cubic OsPdAs (F-43m)
functional: PBEsol+SOC
density of states within about 0.2 eV of the Fermi level: 0.455 states/eV per atom

TiAl3-type TaPd₃, uniaxial [100] strain of +2.4%
functional: HSE06 hybrid DFT
lowest optical phonon at the zone centre (negative if imaginary): 113.6 cm⁻¹

tetragonal TiPt₆Pd (P4/mmm), (001)-plane biaxial strain: +2%, cell clamped out of plane
functional: MACE-MPA-0 (machine-learned potential)
lowest optical phonon at the zone centre (negative if imaginary): 74.21 cm⁻¹

monoclinic Cs₂Li₃At₅ (C2/m)
functional: PET-MAD-S 1.6 (machine-learned potential)
remark: doubtful: it relaxed to a cell whose proportions differ from the given one's by over 8%
bulk modulus: 9 GPa

VNO (P21/c)
functional: MS0
calculated smallest direct gap: 1.056 eV

trigonal Y₂GaAlN₄ (P3m1)
functional: HSE06 hybrid DFT
calculated smallest direct gap: 2.885 eV

M'-LuTaO4 (P2/c)
functional: r2SCAN meta-GGA
mean electronic relative permittivity: 4.403
long-wavelength refractive index (mean over directions): 2.098
experiment: electronic permittivity 4.18 (M'-type fergusonite, P2/a, ceramic, 300 K, infrared reflectivity fit)

TiW3 (Cmcm)
functional: r2SCAN meta-GGA
volume: 15.8 Å³ per atom

rhombohedral KClF₂ (R-3m)
functional: SevenNet-l3i5 (machine-learned potential)
remark: without LO-TO splitting
top optical phonon: 472 cm⁻¹

In2Ga5Sb7 (R3m)
functional: DFT (PBEsol)
remark: without LO-TO splitting
top optical phonon: 213 cm⁻¹

tetragonal Cd₄SbAsI₂ (I-4)
functional: PET-OMat-S (machine-learned potential)
remark: without LO-TO splitting
top optical phonon: 218 cm⁻¹

orthorhombic Fe₂PtPd (Cmmm)
functional: HSE06 hybrid DFT
volume: 14.2 Å³ per atom

monoclinic Mo₂SSe₃ (C2/m)
functional: r2SCAN+rVV10
volume: 20.1 Å³ per atom

tetragonal PbSn₄SeTe₄ (I4mm)
functional: DFT (PBEsol)
remark: doubtful: the gap is so narrow that the bands may be inverted
hole mass (harmonic mean over directions): 0.120 m_e

rhombohedral V₂InN (R-3m)
functional: r2SCAN meta-GGA
volume: 13.1 Å³ per atom

rhombohedral Al₅N₂P₃ (R3m), uniaxial [11-20] strain of -2.4%
functional: PET-OMAD-S (machine-learned potential)
lowest optical phonon at the zone centre (negative if imaginary): 64.99 cm⁻¹